Calculated properties

| formula | symmetry | case | method | remark | result | observed |
|---|---|---|---|---|---|---|
| tetragonal BaCu2Sb2 | P4/nmm, #129 | - | GGA-PBEsol | - | lattice parameter along the a axis 4.629 Å; lattice parameter c 10.59 Å; mass density 7.436 g/cm³; mean nearest-neighbour (NN) spacing 2.798 Å | - |
| orthorhombic PSF3 | Pmn21, #31 | 1 GPa | HSE06+D3 | doubtful: two programs disagree under rVV10 | lattice parameter along the a axis 6.523 Å; volume change -10.13 % | - |
| monoclinic ordered Sr0.5Ca0.5Mg | C2/m, #12 | - | GGA-PBEsol | - | lattice parameter along the a axis 8.091 Å; cell parameter along the b axis 8.117 Å; lattice parameter c 3.988 Å; mass density 2.236 g/cm³; mean nearest-neighbour (NN) spacing 3.489 Å; mean separation ⟨d⟩ between strontium and its 14 closest neighbors 3.722 Å | - |
| orthorhombic RuB2 | Pmmn, #59 | - | r²SCAN | - | lattice parameter along the a axis 2.868 Å; cell parameter along the b axis 4.642 Å; lattice parameter c 4.039 Å; mass density 7.577 g/cm³; mean nearest-neighbour (NN) spacing 1.931 Å; shortest B–X distance (X in the first shell) 1.819 Å | a = 2.865, b = 4.645, c = 4.045 Å (diffraction, on the paper's own axes), density = 7.567 g/cm³ (X-ray) |